crystal	space group	case	lab value	method	remark	highest zone-center phonon frequency [cm⁻¹]
orthorhombic Ge2N2O	Cmc21	(001)-plane biaxial strain: +1.6%, cell clamped out of plane	-	GGA-PBEsol	without LO-TO splitting	871
hexagonal PtAg	P-6m2	-	-	r²SCAN	without LO-TO splitting	177
O-form P2O5	-	-	-	GGA-PBEsol	without LO-TO splitting	1336
hexagonal Ni3Sn	P63/mmc	+1.2% [1-100] uniaxial strain	-	MACE-MPA-0 (machine-learned potential)	without LO-TO splitting	238
tetragonal SrCoSi	P4/nmm	-	-	HSE12s	without LO-TO splitting	412
wurtzite BP	-	-	BP (zinc blende, F-43m): highest zone-centre phonon = 794 cm⁻¹ (300 K, Raman scattering)	SOGGA11	without LO-TO splitting	800
rhombohedral Sn5ZnS3Se3	R3	lattice fixed to that of Cd5ZnS3Se3	-	MACE-MPA-0 (machine-learned potential)	without LO-TO splitting	280
tetragonal PtAu4	I4/m	biaxially strained by +1.5% in the (100) plane	-	r²SCAN	without LO-TO splitting	136
Ni3Al	Fm-3m	-	-	DFT-LDA	without LO-TO splitting	341
SrNa2SiS3Se	P1	on the lattice of SrAg2SiS3Se	-	PET-MAD-S 1.6 (machine-learned potential)	without LO-TO splitting	499
orthorhombic Sc3SeS2	Immm	-	-	HSE	without LO-TO splitting	346
rhombohedral ordered Zn0.2Cd0.8Se	R3m	-	-	r²SCAN	without LO-TO splitting	223
monoclinic AlNbO4	P2/c	(100)-plane biaxial strain: +2%, cell clamped out of plane	-	GGA-PBEsol	without LO-TO splitting	792
ScSbS2F2	Pmn21	-	-	SevenNet-l3i5+D3(BJ) (machine-learned potential)	without LO-TO splitting	511
orthorhombic Li2GeSe3	Imm2	-	-	PBEsol+D3	without LO-TO splitting	400
orthorhombic RuRhPtAl3	Amm2	biaxially strained by -3% in the (001) plane	-	r²SCAN	without LO-TO splitting	397
hexagonal YRuAl	P-6m2	-	-	BEEF-vdW	without LO-TO splitting	333
rhombohedral CsRb2AsF6	R3	-	-	HSE	without LO-TO splitting	504
cubic Ni7Ge	Fm-3m	(001)-plane biaxial strain: +3.6%, cell clamped out of plane	-	r²SCAN	without LO-TO splitting	267
rhombohedral Ba3Lu4O9	R3	biaxially strained by -2.4% in the (10-10) plane	-	GGA-PBEsol	without LO-TO splitting	700
rhombohedral YSc2AlN4	R-3m	3 GPa	-	r²SCAN	without LO-TO splitting	696
ZrTiAs	I4/mmm	at 5 GPa	-	GGA-PBEsol	without LO-TO splitting	368
WMoSe4	Cm	at 6 GPa	-	optPBE-vdW	without LO-TO splitting	333
K2GeCl6	I4/m	+4.5% shear strain between [100] and [001]	-	GGA-PBEsol	without LO-TO splitting	308
rhombohedral TiRuCN	R-3m	-	-	PET-OMAD-S (machine-learned potential)	without LO-TO splitting	655
MgHg4SeTe4	R3m	-	-	PET-OMAD-S (machine-learned potential)	without LO-TO splitting	285
tetragonal Li2GaAlO4	I-4	-	-	r²SCAN	without LO-TO splitting	736
trigonal MoSi5C6	P3m1	-	-	GGA-PBEsol	without LO-TO splitting	885
BaPdRhGe2	I-4m2	-	-	GGA-PBEsol	without LO-TO splitting	240
hexagonal KLuO2	P63/mmc	-	-	AM05	without LO-TO splitting	495
tetragonal Rh2ZnIn	P4/mmm	biaxially strained by +1% in the (110) plane	-	r²SCAN	without LO-TO splitting	206
trigonal Mg3Cd2HgS6	P3m1	-	-	r²SCAN	without LO-TO splitting	393